## Fe2IrH6 in P2_1/c
r2SCAN results
V/N: 7.7 Å³/atom

## IrB in F-43m
HSEsol results
V/N: 12.5 Å³/atom

## HfTa3Fe5Sb4 in R3m
r2SCAN results
V/N: 16.7 Å³/atom

## Lu2Cu3FeO6 in C2/m
r2SCAN+U results
V/N: 13.4 Å³/atom

## BaTa4O8 in P-6m2
r2SCAN results
V/N: 15.5 Å³/atom

## ZnCN2 in P4_2/mmc
r2SCAN+rVV10 results
V/N: 12.7 Å³/atom
experiment: ZnCN2 (I-42d): volume 13.16 Å³/atom (293 K, diffraction)

## Ti4PdB6 in P-6m2
r2SCAN results
V/N: 9.9 Å³/atom

## KMoOCl2F3 in P-1
rev-vdW-DF2 results
V/N: 19.7 Å³/atom

## Al5Ge3 in Pmma
r2SCAN results
V/N: 18.7 Å³/atom

## YInO2F2 in P2_1
r2SCAN results
V/N: 14.0 Å³/atom

## RbNbO3 in Fd-3m
r2SCAN results
V/N: 15.3 Å³/atom
experiment: RbNbO3 (P-1): volume 17.24 Å³/atom (diffraction)

## Sr2Rh3Ir2B4 in Cmmm
r2SCAN results
V/N: 14.5 Å³/atom

## TiN2 in P-6m2
r2SCAN results
V/N: 9.7 Å³/atom

## rock-salt LaO in Fm-3m
r2SCAN+rVV10 results
V/N: 16.9 Å³/atom

## Si2Te3 in P-31m
r2SCAN+rVV10 results
V/N: 33.0 Å³/atom

## BeGa2O4 in I-42d
HSEsol results
V/N: 9.8 Å³/atom

## NaNbTe2 in P6_3/mmc
r2SCAN+rVV10 results
V/N: 25.1 Å³/atom

## SrCuF4 in I4/mcm
r2SCAN+U results
V/N: 14.1 Å³/atom
experiment: volume 14.16 Å³/atom (diffraction)

## Y2TcRuBeB3 in Pc
r2SCAN results
V/N: 13.0 Å³/atom

## CdGa20P20S in P3
r2SCANh results
V/N: 20.4 Å³/atom

## Li2CN2 in Pnnm
r2SCAN+rVV10 results
V/N: 10.2 Å³/atom
experiment: Li2CN2 (I4/mmm): volume 11.78 Å³/atom (diffraction)

## MgGe2P2Cl2 in R-3m
r2SCAN+rVV10 results
V/N: 22.4 Å³/atom

## CdZnSn2GeTe5 in R3m
r2SCANh results
V/N: 31.5 Å³/atom

## Y2WO6 in P2/c
r2SCANh results
V/N: 12.4 Å³/atom
experiment: Y2WO6 (P212121): volume 13.01 Å³/atom (diffraction)

## BaLaThCu3Sb4 in R3m
r2SCAN+rVV10 results
V/N: 27.0 Å³/atom

## Ac3Os in R-3c
r2SCAN results
V/N: 40.5 Å³/atom

## MoS2 in P63/mmc
HSE06+D3 results
V/N: 16.6 Å³/atom
experiment: volume 17.86 Å³/atom (diffraction)

## rhombohedral V2O3
r2SCAN results
V/N: 9.9 Å³/atom
experiment: volume 9.86 Å³/atom (diffraction)

## Rb2PdSnTe4 in I4/mcm
r2SCAN+rVV10 results
V/N: 35.0 Å³/atom

## La4LuBiV6O24 in C2
r2SCAN results
V/N: 13.0 Å³/atom

## BaOs4Si4 in I4/m
r2SCAN results
V/N: 17.4 Å³/atom

## LiAlWMo2O8 in Cmc2_1
HSE06 results
V/N: 10.1 Å³/atom